First-principles data

## Pb₃Zr₂TiO₉ (space group Amm2)
DFT (PBE) results
lattice constant a: 4.087 Å
b-axis length: 17.54 Å
lattice parameter c: 5.987 Å
calculated density: 7.707 g/cm³
average nearest-neighbor distance: 2.072 Å
shortest O nearest-neighbour distance: 1.856 Å

## NaLiH₂ (space group P4/mmm), -1% biaxial strain parallel to (001)
PET-OMAD-S+D3(BJ) (machine-learned potential) results
mean atomic volume: 10 A^3/atom

## FeMn₂Ni₃ (space group P4mm)
DFT (PBEsol) results
calculated density: 9.027 g/cm³
average nearest-neighbor distance: 2.426 Å
lattice constant a: 2.426 Å
lattice parameter c: 10.69 Å
mean bond length between the Mn site and its 12 nearest neighbours: 2.459 Å

## In₈GeSiO₁₆ (space group P1̄), under 6 GPa pressure
TPSS results
electron band mass: 0.21 m₀

## antiperovskite MgCo₃C
DFT (PBE) results
lattice constant a: 3.771 Å
calculated density: 6.598 g/cm³
average nearest-neighbor distance: 2.042 Å
lab value: a = 3.802 Å (powder X-ray diffraction)

## RhCo (space group P3̄m1)
PW91 results
N(E) within ~0.4 eV of EF: 1.289 states/eV per atom
largest local magnetic moment (spin contribution): 1.730 μB

## InGa₇Te₃Se₅ (space group P3m1), sheared by +2.25% between the [112̄0] and [0001] axes
PBE+D3(BJ) results
strain energy: 0.403 meV per atom
shear stress: 0.211 GPa

## anatase (titanium(IV) oxide), uniaxial strain ∥ [001]: +2.4%
DFT (PBEsol) results
average Poisson strain: -0.710 %

## cubic NaTaO3 (space group Pm-3m), +4.5% shear strain between [110] and [001]
PET-OMAD-S (machine-learned potential) results
strain energy: 5.757 meV per atom
shear stress: 3.361 GPa

## CoRu (space group Pm3̄m)
RPBE results
N(E) within ~0.2 eV of EF: 1.963 states/eV per atom
mean Fermi velocity ⟨vF⟩: 2.986 10⁵ m/s
spin polarisation near the Fermi level: -33.30 %
largest local magnetic moment (spin contribution): 1.631 μB

## Ti2NbN3 (space group I4/mmm), +2.4% biaxial strain in the (001) plane
PET-MAD-S 1.6 (machine-learned potential) results
strain energy: 20.64 meV per atom
mean in-plane normal stress in the tension-positive convention: 12.99 GPa

## TiNbCo₄ (space group F4̄3m), +1.2% biaxial strain parallel to (111)
DFT (PBEsol) results
remark: doubtful
strain energy: 4.351 meV per atom